Computed values

| Compound | Space group | Case | lab value | Theory | Volume [Å³/atom] |
|---|---|---|---|---|---|
| cubic SrSi₂ | - | - | volume 23.26 Å³/atom (diffraction) | LDA | 22 |
| Ba2VO3H | Immm | - | - | BEEF-vdW | 15 |
| GePbC₂ | P3m1 | at a pressure of 2 GPa | - | rev-vdW-DF2 | 15 |
| ordered Ga₀.₅In₀.₅P₀.₅As₀.₅ | Pmm2 | at a pressure of 0.5 GPa | - | PET-OMat-S (machine-learned potential) | 25 |